Computed values

formula & symmetry & system & theory & remark & average volume per atom [Å³ per atom] & expt. \\
\hline
strontium tin oxide (SrSnO3) & C2/m & - & rigid-ion Morse (force field) & doubtful: it relaxed to a cell whose proportions differ from the given one's by over 8% & 14.7 & SrSnO3 (Pnma): volume = 13.07 Å³/atom (diffraction) \\
chromium disulfide (CrS2) & Pa-3 & - & MACE-MPA-0 (machine-learned potential) & - & 15.9 & - \\
germanium carbide (GeC) & R3m & - & PET-MAD-S 1.6 (machine-learned potential) & - & 11.9 & - \\
ZrSc2Pt3Pd3In3 & Imm2 & - & MACE-MPA-0 (machine-learned potential) & - & 18.1 & - \\
GaAl3As2P2 & P3m1 & - & PBEsol & - & 21.5 & - \\
Rb2MgGeTe4 & I-42m & under biaxial strain of -0.8% in the (100) plane & MACE-MPA-0 (machine-learned potential) & - & 37.4 & - \\
YSe2 & P4/nmm & - & PET-MAD-S 1.6 (machine-learned potential) & - & 22.8 & - \\
CdHg3Te4 & R3m & external pressure of 1.5 GPa & PET-MAD-S 1.6 (machine-learned potential) & - & 34.2 & - \\
Cd3Zn2Te5 & R3m & - & PET-OMat-S (machine-learned potential) & - & 33.6 & - \\
Rb2CdF4 & I4/mmm & - & AM05 & - & 19.7 & - \\
MgCd2S2Se & Imm2 & at 1 GPa & r2SCAN+rVV10 & - & 24.9 & - \\
lithium aluminum iodide (LiAlI4) & I-4 & under biaxial strain of -0.5% in the (100) plane & r2SCAN+D3(BJ)-ATM & - & 38.9 & - \\
delafossite copper aluminum dioxide & R-3m & under biaxial strain of +0.5% in the (10-10) plane & PBEsol & - & 10.0 & unstrained CuAlO2 (R-3m): volume = 10.04 Å³/atom (diffraction) \\
Zn2InAl2 & I4/mmm & - & PBEsol & - & 18.1 & - \\
La2AgAu & R-3m & - & r2SCAN & - & 30.6 & - \\
Ti3Mo2Zn & P4/mmm & - & r2SCAN & - & 15.7 & - \\